HgIn2S4 in I-4 / r2SCAN / volume: 26 Å³/atom; vs measured: HgIn2S4 (Fd-3m): volume = 22.57 Å³/atom (diffraction)
C2Cl3N in P21/c, at 1.5 GPa / rVV10 / volume: 18 Å³/atom
Cd3 Hg2 Se6 Zn1 in P3m1 / PBEsol / volume: 27 Å³/atom
Ba2 Pd1 Rh1 Sn4 in Amm2, 3 GPa / r2SCAN / volume: 26 Å³/atom
CaIrO3 in P6322, at 2 GPa / mBEEF / volume: 14 Å³/atom; vs measured: CaIrO3 (Cmcm) at ambient pressure: volume = 11.30 Å³/atom (100 K, diffraction)
Br3 Cs1 Pb1 in Amm2 / PBEsol / volume: 39 Å³/atom; vs measured: Br3 Cs1 Pb1 (Pnma): volume = 39.66 Å³/atom (293 K, diffraction)
La6 O6 S2 Se1 in P-31m / MACE-MPA-0 (machine-learned potential) / volume: 20 Å³/atom
S1 Sn1 Te1 in P2/m / SCAN+rVV10 / volume: 28 Å³/atom
Pd2 Si2 U1 in I4/mmm, +3.6% (001) biaxial strain / MS1 (remark: doubtful: the cells may be in different spin or electronic states, so their differences needn't come from the stated change) / volume: 17 Å³/atom; vs measured: unstrained Pd2 Si2 U1 (I4/mmm): volume = 17.67 Å³/atom (diffraction)
Ag5Sn2 in P-1, -0.8% biaxial strain in the (010) plane / r2SCAN / volume: 19 Å³/atom
Mo2 Re2 Ta1 Ti1 in Imm2 / PET-OMAD-S (machine-learned potential) / volume: 16 Å³/atom
Al5 As5 Ga1 Sb1 in Pmm2 / GFN1-xTB (tight binding) / volume: 23 Å³/atom
Br1 C1 N1 in R3m / r2SCAN+D4 / volume: 22 Å³/atom
Ag1 Ir6 Pt1 in P4/mmm / r2SCAN / volume: 15 Å³/atom
La2 Mg1 in I4/mmm, 3 GPa / r2SCAN / volume: 30 Å³/atom
Ir3Ge in Pm-3m / HISS / volume: 14 Å³/atom